Simulation summary

Crystal; Symmetry; System; experiment; Functional; Remark; Result
Ta2ZnPb; Pmmm; -; -; SCAN; -; density of states N(E) averaged over approximately E_F ± 0.2 eV 0.517 states/eV per atom
face-centered cubic Al; -; -; plasma energy 15.1 eV (Drude plasma energy), product of resistivity and mean free path 7.6 10⁻¹⁶ Ω m² (single crystal, by Fuchs' model, residual resistivity against thickness); AM05; -; "density of states N(E) averaged over approximately E_F ± 0.2 eV 0.389 states/eV per atom; average electron speed at the Fermi level 14.81 10⁵ m/s; free-carrier plasma energy averaged over all directions 12.38 eV; ρ_0λ averaged over transport directions 5.029 10⁻¹⁶ Ω m²"
NiCu₄Al₅; #12; -; -; DFT-LDA; -; density of states N(E) averaged over approximately E_F ± 0.2 eV 0.246 states/eV per atom
ReMoO6; P4/mmm; at 7.5 GPa; -; revTPSS; -; density of states N(E) averaged over approximately E_F ± 0.2 eV 0.156 states/eV per atom
CsInCl₃; #194; -; -; r2SCAN meta-GGA; -; density of states N(E) averaged over approximately E_F ± 0.2 eV 0.817 states/eV per atom
L12 PdCu₃; #221; under biaxial strain of -4.5% in the (001) plane, other dimensions fixed; -; GGA-PBE; -; "density of states N(E) averaged over approximately E_F ± 0.2 eV 0.329 states/eV per atom; average electron speed at the Fermi level 7.611 10⁵ m/s"
half-Heusler DyPtBi; -; +3.6% (001) biaxial strain; -; GGA-PBE; -; "density of states N(E) averaged over approximately E_F ± 0.2 eV 5.310 states/eV per atom; average electron speed at the Fermi level 0.285 10⁵ m/s; spin polarisation near the Fermi level -96.68 %; maximum local spin moment 4.776 μB"
MnFeCo₂; #10; -; -; GGA-PBEsol; doubtful; density of states N(E) averaged over approximately E_F ± 0.2 eV 1.290 states/eV per atom
Ti₃VSi₄; #47; uniaxially strained by +2.4% along [100], zero transverse strain; -; GGA-PBE; -; density of states N(E) averaged over approximately E_F ± 0.2 eV 0.661 states/eV per atom
AlTlNP; #156; -; -; RPBE; -; "density of states N(E) averaged over approximately E_F ± 0.2 eV 0.477 states/eV per atom; average electron speed at the Fermi level 5.131 10⁵ m/s"
hexagonal MoP; -; 4.5 GPa; -; WC; -; "density of states N(E) averaged over approximately E_F ± 0.2 eV 0.371 states/eV per atom; average electron speed at the Fermi level 6.455 10⁵ m/s; free-carrier plasma energy averaged over all directions 5.644 eV; ab-plane unscreened plasma frequency 5.334 eV; unscreened plasma frequency along c 6.218 eV; ρ_0λ averaged over transport directions 10.94 10⁻¹⁶ Ω m²"
Hf4VC5; R-3m; on the lattice of Ta4VC5; -; GGA-PBE; -; density of states N(E) averaged over approximately E_F ± 0.2 eV 0.272 states/eV per atom
GaIn₂; #164; -; -; PW91; -; "density of states N(E) averaged over approximately E_F ± 0.2 eV 0.401 states/eV per atom; average electron speed at the Fermi level 12.70 10⁵ m/s"
PdAu; #166; -1% (10-10) biaxial strain; -; WC; -; "density of states N(E) averaged over approximately E_F ± 0.2 eV 0.653 states/eV per atom; average electron speed at the Fermi level 5.083 10⁵ m/s"
Ni₅Li₄Ga; #83; -; -; r2SCAN meta-GGA; doubtful; density of states N(E) averaged over approximately E_F ± 0.2 eV 0.468 states/eV per atom
ZrNbN₂; #187; under biaxial strain of +3% in the (0001) plane, other dimensions fixed; -; GGA-PBE; -; "density of states N(E) averaged over approximately E_F ± 0.2 eV 0.484 states/eV per atom; average electron speed at the Fermi level 3.873 10⁵ m/s; E(ε) − E(0) 40.37 meV atom⁻¹; mean in-plane stress σ_∥ (positive = tensile) 17.59 GPa"